Ti₃AlN₂ MAX phase by LDA (remark: doubtful: it includes the strain energy of another functional's geometry) => formation enthalpy -1.67 eV per atom
monoclinic SnZnSSe (P2/m, no. 10) by AM05 (remark: doubtful: it includes the strain energy of another functional's geometry) => formation enthalpy -0.36 eV per atom
tetragonal Fe₂Pt₅Zn (I4/mmm, no. 139) by PBEsol => formation enthalpy -0.28 eV per atom
tetragonal Re₂Co₂Pd₂GaAl (P4̄m2, no. 115) by r2SCAN+rVV10 => formation enthalpy 0.05 eV per atom
rhombohedral Cs₂K₂CdAsP (R3̄m, no. 166), R3̄m site ordering, fraction of unlike pairs = 100% by PET-OMAD-S (machine-learned potential) => formation enthalpy -0.37 eV per atom
orthorhombic Ta₅WSi₈ (Amm2, no. 38) by PBEsol => formation enthalpy -0.43 eV per atom
rhombohedral YCuO₃ (R3̄c, no. 167) by PBEsol => formation enthalpy -2.06 eV per atom
tetragonal Y₂NiZn (P4/mmm, no. 123) by AM05 => formation enthalpy -0.35 eV per atom
L12 zirconium trialuminide by SevenNet-l3i5 (machine-learned potential) => formation enthalpy -0.50 eV per atom; vs measured: ZrAl3 (D023 tetragonal (tI16), I4/mmm): formation enthalpy = -206.4 kJ/mol (298 K, solution calorimetry in liquid Al)
cubic RaSrCaFeSe₆ (F4̄3m, no. 216) by r2SCAN+rVV10 => formation enthalpy -1.21 eV per atom
rhombohedral Cu₃Bi (R3̄m, no. 166) by OFR2 (remark: doubtful: it includes the strain energy of another functional's geometry) => formation enthalpy 0.16 eV per atom
rhombohedral Zn₂SbNi₃O₈ (R3̄m, no. 166) by PBEsol (remark: not the ground state) => formation enthalpy -1.16 eV per atom
orthorhombic CuPt₂IrAl₄ (Cmmm, no. 65) by LAK (remark: doubtful: it includes the strain energy of another functional's geometry) => formation enthalpy -0.80 eV per atom
tetragonal Cu₆TaVTe₈ (P4̄m2, no. 115) by r2SCAN => formation enthalpy -0.32 eV per atom
monoclinic ordered GeS₀.₂Te₀.₈ (C2/m, no. 12) by optB86b-vdW (remark: doubtful: it includes the strain energy of another functional's geometry) => formation enthalpy -0.16 eV per atom
orthorhombic Co₇AgCuSn₃ (Imm2, no. 44) by MACE-MPA-0 (machine-learned potential) => formation enthalpy 0.14 eV per atom
Mn3Ni (Pm-3n) by AM05 (remark: doubtful: it includes the strain energy of another functional's geometry) => formation enthalpy 0.00 eV per atom
hexagonal cobalt monogermanide (CoGe) (P6₃/mmc, no. 194), P63/mmc before relaxation by RPA@r2SCAN => formation enthalpy -0.05 eV per atom
W4S2Se5Te (P3m1) by r2SCAN+rVV10 => formation enthalpy -0.60 eV per atom
monoclinic Ag₇Cu (C2/m, no. 12) by LDA (remark: doubtful: it includes the strain energy of another functional's geometry) => formation enthalpy 0.07 eV per atom
hexagonal Ti₆CoGa₂ (P6̄2m, no. 189) by r2SCAN+rVV10 => formation enthalpy -0.39 eV per atom
La4Ag3Li (Pmm2) by r2SCAN => formation enthalpy -0.16 eV per atom
rhombohedral ordered Rb₀.₈Na₀.₂H (R3̄m, no. 166) by HSE06 => formation enthalpy -0.15 eV per atom
orthorhombic Ta₂Nb₃Au (Cmmm, no. 65) by r2SCAN => formation enthalpy -0.04 eV per atom
rhombohedral Nb₃Mo₂Cu₂ (R3m, no. 160) by AM05 (remark: doubtful: it includes the strain energy of another functional's geometry) => formation enthalpy 0.36 eV per atom
rutile titanium(IV) oxide by LDA => formation enthalpy -3.43 eV per atom; vs measured: formation enthalpy = -945 kJ/mol, or -3.26 eV/atom (rutile, 298 K)
hexagonal MgZrTe₂ (P6₃/mmc, no. 194) by HSE06 => formation enthalpy -0.95 eV per atom
tetragonal FeCo₂In (P4/mmm, no. 123) by PBEsol => formation enthalpy 0.13 eV per atom
monoclinic P₂OS₂ (C2/m, no. 12) by OFR2 (remark: doubtful: it includes the strain energy of another functional's geometry) => formation enthalpy -0.41 eV per atom
KAgCl3 (C2/c) by PBEsol => formation enthalpy -1.05 eV per atom
B7N3Sb2As2 (P1) by PBEsol+D3 (remark: doubtful: it includes the strain energy of another functional's geometry) => formation enthalpy 0.18 eV per atom
Ti4Te3SeH4I4 (R3m) by r2SCAN+rVV10 => formation enthalpy -0.81 eV per atom